Computed values

CsGeSbI6 in P312, trigonal / DFT-PBEsol / volume 48.4 Å³/atom
Ni2Si in Pmmn, on the lattice of Ni2Ge / DFT (LDA) / computed bandgap energy 0.00 eV [measured: unstrained Ni2Si (Pnma): band gap = 0 eV (metallic, no gap)]
ScZnRhO4 in Imma, orthorhombic, ε_biax = +0.75% in the (100) plane / DFT-r2SCAN (remark: doubtful) / static ε_r 13.4
Ti3Pt3Ge2Si in I-4m2 / DFT-PBEsol / incompressibility 171 GPa
VBr2 in P-3m1 / BEEF-vdW / largest local magnetic moment (spin contribution) 2.705 μ_B
InGaN2 in I-42d, tetragonal, ε_biax = +1% in the (001) plane / DFT-HSE06 / computed bandgap energy 1.41 eV [measured: In0.5Ga0.5N (alloy, wurtzite, P63mc): band gap = 1.75 eV (film, 295 K, optical absorption)]
Mg3TiAg4 in P4/mmm, tetragonal, cell parameters taken from Mg3ScAg4 / DFT-r2SCAN / electrical resistivity at 300 K 22.0 μΩ·cm
ScRhNiLi in F-43m, cubic / HSEsol / softest optical mode frequency at q = 0 (negative if unstable) 160.7 cm^-1
K2Na2GeO4 in C2/m, monoclinic / DFT-r2SCAN (remark: without LO-TO splitting) / highest phonon wavenumber at q = 0 (without LO–TO splitting) 551 cm^-1
MgGa5 in R32, rhombohedral / DFT-r2SCAN / volume 18.1 Å³/atom
YInSe2 in R-3m, rhombohedral / DFT-r2SCAN / orientationally averaged effective hole mass (harmonic average) 0.231 m₀
Li2MgTiSe4 in I-4, tetragonal / DFT-HSE06 / formation enthalpy -1.30 eV per atom
PtAl4Sn in P4/mmm, on the lattice of PtAl4Ge / mBEEF / computed bandgap energy 0.00 eV
CdGaAsS in R3m, rhombohedral, ε_biax = +2% in the (0001) plane / GW (G0W0@HSE06) / computed lowest direct bandgap 1.625 eV
YNiZn4 in P-6m2, hexagonal / DFT-PBEsol / D(E) averaged from about 0.2 eV below to about 0.2 eV above E_F 0.549 states/eV per atom / G_H 55.74 GPa / Young's modulus (Voigt–Reuss–Hill average) 142.5 GPa / C11 172.7 GPa / C12 72.36 GPa / C13 67.18 GPa
Ta2V2C3 in R3m / DFT (LDA) / D(E) averaged from about 0.2 eV below to about 0.2 eV above E_F 0.550 states/eV per atom
Hf2Zr2Se4STe3 in Pm, monoclinic / HSE06+D3(BJ) / formation enthalpy -1.37 eV per atom
BaAgSn in P-6m2, hexagonal / DFT-HSE06 / C33 33.82 GPa / C44 24.58 GPa / VRH Poisson's ratio 0.238 / longitudinal wave velocity of the polycrystalline aggregate 3.188 km/s / aggregate shear-wave velocity V_S 1.869 km/s / elastic-constant Debye temperature T_D 196.2 K
Rb2AuCuSe2 in C2/m, +1% uniaxial strain along [001] / DFT-PBEsol / static ε_r 8.6
Ca2Pd3Ga in R-3m / SCAN+rVV10 / D(E) averaged from about 0.2 eV below to about 0.2 eV above E_F 0.384 states/eV per atom
Ag2Cu3Al2 in C2/m, monoclinic, under uniaxial strain of -3% in the [001] direction, other dimensions fixed / DFT-r2SCAN (remark: without LO-TO splitting) / highest phonon wavenumber at q = 0 (without LO–TO splitting) 292 cm^-1
Rb2KTeH in P4/mmm, tetragonal, +2% uniaxial strain parallel to [100] / DFT-PBEsol / computed bandgap energy 2.32 eV
La5LuIn2N2 in I4/mmm, tetragonal / HISS / volume 26.0 Å³/atom
lithium metathioborate in I-42d, tetragonal / RPA@r2SCAN / formation enthalpy -1.04 eV per atom
Cs2HgPo2 in C2/m, monoclinic, +1.5% uniaxial strain parallel to [001] / DFT-PBEsol / computed lowest direct bandgap 1.116 eV
Cu2SiS3 in Cmc2_1, orthorhombic, -2% uniaxial strain parallel to [100] / DFT (LDA) / volume 16.5 Å³/atom
PdCuAl2 in P4/mmm, tetragonal / WC / D(E) averaged from about 0.2 eV below to about 0.2 eV above E_F 0.211 states/eV per atom / average v_F 10.95 10⁵ m/s
Cd2Zn3S5 in I-4m2, tetragonal / DFT-PBEsol / computed bandgap energy 1.48 eV
MgIn2SnO6 in P-3m1, trigonal / r2SCAN+D3(BJ) (remark: without LO-TO splitting) / highest phonon wavenumber at q = 0 (without LO–TO splitting) 697 cm^-1
calcium silicon nitride in I-42d, tetragonal / PET-OMAD-S (machine-learned potential) / softest optical mode frequency at q = 0 (negative if unstable) 160.1 cm^-1
Y2Ag3 in I4/mmm, tetragonal / DFT-HSE06 / volume 22.7 Å³/atom
AuAgIn2 in Pm, monoclinic / WC / D(E) averaged from about 0.2 eV below to about 0.2 eV above E_F 0.302 states/eV per atom / average v_F 10.72 10⁵ m/s